Simulation summary

Compound, Symmetry, Case, Functional, Result, lab value
cubic SrF2, "Fm-3m, No. 225", ε_biax = -1.2% in the (001) plane, PET-OMat-S (machine-learned potential), Tr(κL)/3 at 300 K 7.585 W/m·K; lattice contribution to the thermal conductivity normal to the c axis at 300 K 7.283 W/m·K; phonon thermal conductivity along the c-axis at 300 K 8.189 W/m·K; orientation-averaged phonon thermal conductivity at 300 K for isotopically pure material 7.595 W/m·K, "unstrained SrF2 (Fm-3m): thermal conductivity 8 W/(m K) (single crystal), thermal conductivity 9.035 W/(m K) (300 K); unstrained SrF2 (cubic, Fm-3m): thermal conductivity 8.3 W/(m K) (single crystal, 300 K)"
alpha-CaF2, -, ε_biax = -1% in the (111) plane, PET-OMat-S (machine-learned potential), Tr(κL)/3 at 300 K 7.369 W/m·K; lattice contribution to the thermal conductivity normal to the c axis at 300 K 7.528 W/m·K; phonon thermal conductivity along the c-axis at 300 K 7.051 W/m·K; orientation-averaged phonon thermal conductivity at 300 K for isotopically pure material 7.397 W/m·K, "unstrained CaF2 (Fm-3m): thermal conductivity 9.71 W/(m K) (298 K); unstrained CaF2 (cubic, Fm-3m): thermal conductivity 9.71 W/(m K) (single crystal, 309 K); unstrained CaF2 (fluorite, Fm-3m): thermal conductivity 9.7 W/(m K) (300 K)"
diamond cubic Si, "Fd-3m, No. 227", at a pressure of 4.5 GPa, PET-MAD-S 1.6 (machine-learned potential), Tr(κL)/3 at 300 K 169.5 W/m·K; orientation-averaged phonon thermal conductivity at 300 K for isotopically pure material 179.3 W/m·K, Si (Fd-3m) at ambient pressure: thermal conductivity 150 W/(m K) (bulk)
CdCl2-type CdBr2, -, uniaxial strain ε = +1.5% along [11-20], PET-OMat-S+D3(BJ) (machine-learned potential), Tr(κL)/3 at 300 K 1.523 W/m·K; lattice contribution to the thermal conductivity normal to the c axis at 300 K 2.011 W/m·K; phonon thermal conductivity along the c-axis at 300 K 0.547 W/m·K; orientation-averaged phonon thermal conductivity at 300 K for isotopically pure material 1.527 W/m·K, -
matlockite-type BaFCl, P4/nmm, -, PET-OMAD-S+D3(BJ) (machine-learned potential), Tr(κL)/3 at 300 K 3.509 W/m·K; lattice contribution to the thermal conductivity normal to the c axis at 300 K 4.035 W/m·K; phonon thermal conductivity along the c-axis at 300 K 2.456 W/m·K; orientation-averaged phonon thermal conductivity at 300 K for isotopically pure material 3.528 W/m·K, -
quartz (SiO2), "P3121, No. 152", ε_biax = +1.5% in the (0001) plane, PET-MAD-S 1.6 (machine-learned potential), Tr(κL)/3 at 300 K 4.756 W/m·K; lattice contribution to the thermal conductivity normal to the c axis at 300 K 3.937 W/m·K; phonon thermal conductivity along the c-axis at 300 K 6.396 W/m·K; orientation-averaged phonon thermal conductivity at 300 K for isotopically pure material 4.766 W/m·K, "unstrained SiO2 (quartz, P3121): thermal conductivity 7.7 W/(m K); unstrained SiO2 (α-quartz, P3121): thermal conductivity 6.5 W/(m K) (single crystal, in the basal plane), thermal conductivity 12.1 W/(m K) (single crystal, along c)"
normal spinel Al2MgO4, -, at a pressure of 4.5 GPa, PET-OMAD-S (machine-learned potential), Tr(κL)/3 at 300 K 34.80 W/m·K; orientation-averaged phonon thermal conductivity at 300 K for isotopically pure material 35.28 W/m·K, "Al2MgO4 (spinel, Fd-3m) at ambient pressure: thermal conductivity 14.6 W/(m K) (300 K)"
C, "Fd-3m, No. 227", at a pressure of 12 GPa, PBEsol, Tr(κL)/3 at 300 K 2634 W/m·K; orientation-averaged phonon thermal conductivity at 300 K for isotopically pure material 3578 W/m·K, C (Fd-3m) at ambient pressure: thermal conductivity 2200 W/(m K) (300 K)
AlBP2, "P-4m2, No. 115", -, PET-OMat-S (machine-learned potential), Tr(κL)/3 at 300 K 88.52 W/m·K; lattice contribution to the thermal conductivity normal to the c axis at 300 K 94.43 W/m·K; phonon thermal conductivity along the c-axis at 300 K 76.70 W/m·K; orientation-averaged phonon thermal conductivity at 300 K for isotopically pure material 89.75 W/m·K, -
CaMg2As2, P-3m1, -, PET-MAD-S 1.6 (machine-learned potential), Tr(κL)/3 at 300 K 6.945 W/m·K; lattice contribution to the thermal conductivity normal to the c axis at 300 K 7.566 W/m·K; phonon thermal conductivity along the c-axis at 300 K 5.704 W/m·K; orientation-averaged phonon thermal conductivity at 300 K for isotopically pure material 7.039 W/m·K, -
ZnLiPS4, "I-4, No. 82", -, PET-MAD-S 1.6+D3(BJ) (machine-learned potential), Tr(κL)/3 at 300 K 5.017 W/m·K; lattice contribution to the thermal conductivity normal to the c axis at 300 K 4.535 W/m·K; phonon thermal conductivity along the c-axis at 300 K 5.979 W/m·K; orientation-averaged phonon thermal conductivity at 300 K for isotopically pure material 5.076 W/m·K, -
wurtzite GaN, P63mc, +0.75% biaxial strain in the (0001) plane, PET-OMAD-S (machine-learned potential), Tr(κL)/3 at 300 K 189.8 W/m·K; lattice contribution to the thermal conductivity normal to the c axis at 300 K 191.8 W/m·K; phonon thermal conductivity along the c-axis at 300 K 185.9 W/m·K; orientation-averaged phonon thermal conductivity at 300 K for isotopically pure material 250.4 W/m·K, "GaN (P63mc): thermal conductivity 2 W/(cm K) (single crystal, 1e+18 carriers per cm³, in the basal plane, 298 K, n-type, laser flash), thermal conductivity 2 W/(cm K) (single crystal, 1e+18 carriers per cm³, along c, 298 K, n-type, laser flash); unstrained GaN (P63mc): thermal conductivity 230 W/(m K) (295 K)"
marcasite-type RuAs2, Pnnm, -0.75% biaxial strain in the (100) plane, PET-OMat-S (machine-learned potential), Tr(κL)/3 at 300 K 28.73 W/m·K; orientation-averaged phonon thermal conductivity at 300 K for isotopically pure material 30.47 W/m·K, "unstrained RuAs2 (Pnnm): thermal conductivity 16 W/(m K) (polycrystal, 295 K, laser flash)"
ZnBeSe2, "R3m, No. 160", ε_biax = +0.5% in the (0001) plane, PET-OMAD-S (machine-learned potential), Tr(κL)/3 at 300 K 22.15 W/m·K; lattice contribution to the thermal conductivity normal to the c axis at 300 K 24.00 W/m·K; phonon thermal conductivity along the c-axis at 300 K 18.47 W/m·K; orientation-averaged phonon thermal conductivity at 300 K for isotopically pure material 24.41 W/m·K, -
Sc2AlN3, P-3m1, -, PET-OMAD-S (machine-learned potential), Tr(κL)/3 at 300 K 20.44 W/m·K; lattice contribution to the thermal conductivity normal to the c axis at 300 K 21.12 W/m·K; phonon thermal conductivity along the c-axis at 300 K 19.06 W/m·K; orientation-averaged phonon thermal conductivity at 300 K for isotopically pure material 20.44 W/m·K, -
zinc-blende CdTe, F-43m, -, PBEsol, Tr(κL)/3 at 300 K 6.329 W/m·K; orientation-averaged phonon thermal conductivity at 300 K for isotopically pure material 6.483 W/m·K, "thermal conductivity 6.3 W/(m K) (cubic, 300 K)"